formula & space group & case & experiment & method & remark & result \\
\hline
orthorhombic ordered Mg$_{0.75}$Cd$_{0.25}$O & Pmmm, orthorhombic & at the lattice parameters of Mg$_{3}$ZnO$_{4}$ & - & DD-r2SCANH & - & calculated minimum direct energy gap 6.614 eV \\
TaScCa2O6 & R-3 & - & - & SevenNet-0 (machine-learned potential) & - & lowest Γ-point phonon frequency excluding acoustic modes (imaginary reported as negative) -87.50 1/cm \\
hexagonal GaB$_{2}$ & P6/mmm, hexagonal & at the lattice parameters of AlB$_{2}$ & - & DFT-r2SCAN & without LO-TO splitting & highest-frequency Γ mode without LO–TO splitting 968 1/cm \\
trigonal PbAgCsF$_{6}$ & P312, trigonal & - & - & PBEsol+D3 & - & mean atomic volume 21.7 Å³ per atom \\
TiNb2Al & P42/mmc & - & - & MACE-MPA-0 (machine-learned potential) & without LO-TO splitting & highest-frequency Γ mode without LO–TO splitting 278 1/cm \\
rhombohedral ThNF & R-3m, rhombohedral & biaxial ε$_{∥}$ = +0.75%, (0001) plane & - & DFT-PBEsol & - & ΔE vs. the undeformed cell 1.513 meV/atom; half-trace of the in-plane stress tensor (compression negative) 2.082 GPa \\
Zr3Ga & Pm-3n & - & - & PET-OMAD-S (machine-learned potential) & - & aggregate compressional wave velocity V$_{P}$ 4.614 km/s; polycrystalline transverse sound velocity 2.405 km/s; Debye temperature Θ$_{D}$ from the average sound velocity 295.0 K \\
trigonal TlAgGeF$_{6}$ & P312, trigonal & biaxial ε$_{∥}$ = -3%, (0001) plane & - & SevenNet-0 (machine-learned potential) & - & mean atomic volume 18.7 Å³ per atom \\
Y2ZnNiB2N2 & P-4m2 & - & - & DFT-PBEsol & without LO-TO splitting & highest-frequency Γ mode without LO–TO splitting 1095 1/cm \\
orthorhombic NiMo & Pmma, orthorhombic & - & - & rVV10 & - & heat of formation -0.02 eV atom⁻¹ \\
rock-salt AgCl & Fm-3m, cubic & under uniaxial strain of -0.8% in the [111] direction & unstrained AgCl (Fm-3m): smallest direct gap 5.1 eV (roughly, at an unstated temperature, from the absorption edge) & DFT (LDA) & - & calculated minimum direct energy gap 2.736 eV \\
wurtsalt ZrZnN$_{2}$ & - & biaxial ε$_{∥}$ = +3%, (0001) plane & - & DFT-PBEsol & - & mean atomic volume 12.6 Å³ per atom \\
Y5C & R-3m & on the lattice of La5C & - & HISS & - & calculated band gap E$_{g}$ 0.00 eV \\
orthorhombic SbO$_{2}$At & Cmcm, orthorhombic & biaxial ε$_{∥}$ = +2%, (001) plane & - & rVV10 & - & mean atomic volume 22.3 Å³ per atom \\
Nb4AsP3 & C2 & - & - & DFT-r2SCAN & - & mean atomic volume 16.3 Å³ per atom \\
tetragonal ZnCuY$_{2}$P$_{2}$O$_{2}$ & P-4m2, tetragonal & - & - & r2SCAN+rVV10 & - & mean atomic volume 15.7 Å³ per atom \\